hexagonal Na3Cl2Br in P-6m2, No. 187, -1.5% biaxial strain in the (0001) plane by HSE06+D3(BJ) -> computed VBM–CBM gap 5.2 eV
rhombohedral ScAlO3 (scandium aluminate) in R32, No. 155 by MACE-MPA-0 (machine-learned potential) -> average volume per atom 10 Å3/atom [expt.: ScAlO3 (Pnma): volume 9.30 Å³/atom (283 K, diffraction)]
trigonal TaNbAl10 in P312, No. 149, +0.75% biaxial strain in the (0001) plane by PET-OMAD-S (machine-learned potential) -> strain energy 1.237 meV/atom, mean in-plane stress σ∥ (positive = tensile) 1.549 GPa
tetragonal MgLa2O4 in I4/mmm, No. 139 by GGA-PBEsol -> hole effective mass mh* harmonically averaged over directions 1.748 m0
tetragonal HfSe2 (hafnium diselenide) in P4_2/nmc, No. 137 by GGA-PBEsol -> ρ 8.128 g/cm3, mean nearest-neighbor separation 2.647 Å, unit cell dimension a 4.551 Å, lattice parameter c 6.635 Å, Hf-site bond length averaged over the 8 nearest neighbours 2.827 Å [expt.: HfSe2 (P-3m1): density 7.46 g/cm³]
CdZnS2 in P-4m2 by Stillinger-Weber (force field) (remark: without LO-TO splitting) -> highest-frequency Γ mode without LO–TO splitting 450 cm^-1
monoclinic YSc3InN5 in Cm, No. 8, -0.5% biaxial strain in the (010) plane by PET-OMAD-S (machine-learned potential) -> strain energy 0.771 meV/atom, mean in-plane stress σ∥ (positive = tensile) -2.040 GPa
rhombohedral Cd5S4Se in R3m, No. 160 by r2SCAN+D4 -> ΔEf -0.8 eV per atom
monoclinic Mg3CdO4 in C2/m, No. 12 by GGA-PBEsol -> average volume per atom 10 Å3/atom
tetragonal MgScSe2I in I-4m2, No. 119, at 1.5 GPa by r²SCAN -> unit cell dimension a 4.243 Å, lattice parameter c 15.94 Å, ρ 4.099 g/cm3, mean nearest-neighbor separation 2.645 Å, minimum distance from Mg to its nearest neighbors 2.561 Å, longest Mg bond length in the first coordination shell 2.561 Å
orthorhombic CdZnMn4O8 in F222, No. 22 by LAK (remark: doubtful: it includes the strain energy of another functional's geometry) -> ΔEf -2.0 eV per atom
tetragonal InAl2N3 in I-4m2, No. 119 by HSE06@PBE -> computed direct gap Eg,dir 2.914 eV
bcc sodium by vdW-DF -> average volume per atom 37 Å3/atom [expt.: volume 37.98 Å³/atom (78 K, diffraction)]
orthorhombic WRuO4 in Cmmm, No. 65, -1% biaxial strain in the (010) plane by rev-vdW-DF2 -> density of states within about 0.2 eV of the Fermi energy 0.445 states/eV per atom
trigonal BaMg2Bi2 in P-3m1, No. 164 by PET-OMat-S (machine-learned potential) -> lowest q = 0 optical phonon frequency ν_opt (minus sign if imaginary) 47.33 cm^-1
rhombohedral ZrHfPtSe6 in R3, No. 146 by HSE06@PBE -> computed direct gap Eg,dir 1.592 eV
monoclinic CdSb2 in P2_1/m, No. 11 by r²SCAN (remark: doubtful) -> density of states within about 0.2 eV of the Fermi energy 0.370 states/eV per atom
Pb2HfTiO6 in R3m, +1.5% biaxial strain in the (11-20) plane, other dimensions held by GGA-PBEsol -> computed direct gap Eg,dir 2.714 eV
trigonal C5Si7 in P3m1, No. 156, at 6 GPa by vdW-DF (remark: doubtful: the k-mesh, or the interpolation on it, may be too coarse) -> density of states within about 0.4 eV of the Fermi energy 0.210 states/eV per atom
Nb3WS4Se4, 2D sheet by DFT-LDA (remark: doubtful) -> work function Φ 5.8 eV
monoclinic HfPtSe4 in P2/m, No. 10 by PBE+D3(BJ) -> unit cell dimension a 5.881 Å, cell parameter along the b axis 3.743 Å, lattice parameter c 6.110 Å, ρ 8.520 g/cm3, mean nearest-neighbor separation 2.575 Å, β (conventional cell) 92.20 °
tetragonal LiSr4Mg in I422, No. 97, +1.5% biaxial strain in the (100) plane by GGA-PBEsol -> average volume per atom 43 Å3/atom
trigonal Ga2TeSe in P-3m1, No. 164, +1.2% biaxial strain in the (0001) plane by PBE+D3(BJ) -> average volume per atom 28 Å3/atom
rhombohedral ScIn3O6 in R3, No. 146, +1% uniaxial strain along [11-20] by MACE-MPA-0 (machine-learned potential) -> average volume per atom 13 Å3/atom